[PET-OMAD-S+D3(BJ) (machine-learned potential)] hafnium(IV) selenide (R-3m, no. 166), at 1 GPa: cell volume per atom = 22.6 Å³/atom
[rev-vdW-DF2] Hf2GeN (P63/mmc, no. 194), (0001) plane strained biaxially by -2.4%: cell volume per atom = 14.9 Å³/atom
[r2SCAN] HfAuCu4 (F-43m, no. 216): cell volume per atom = 13.6 Å³/atom
[r2SCAN+rVV10] Fe2PdAl3 (P-3m1, no. 164): cell volume per atom = 12.2 Å³/atom
[PBEsol] Sc2In3Ga3N8 (P3m1): cell volume per atom = 13.6 Å³/atom
[PET-OMat-S (machine-learned potential)] Pt5Tl (Cmmm, no. 65): cell volume per atom = 16.6 Å³/atom
[MS0] thorium(IV) oxide (Fm-3m, no. 225), -1.5% axial strain in the [111] direction: cell volume per atom = 14.4 Å³/atom [experiment: unstrained ThO2 (Fm-3m): volume 14.57 Å³/atom (diffraction)]
[HISS] AlW3 (P4/mmm, no. 123): cell volume per atom = 15.3 Å³/atom
[r2SCAN] BaCaO2 (P4/mmm, no. 123): cell volume per atom = 18.0 Å³/atom
[r2SCAN] Pt2AsTe (P-6m2): cell volume per atom = 19.9 Å³/atom
[r2SCAN+D3(BJ)] NaLiH4O2BrI (Pm, no. 6), at 2 GPa: cell volume per atom = 14.2 Å³/atom
[TM] HfAuCu (P4/nmm, no. 129): cell volume per atom = 16.4 Å³/atom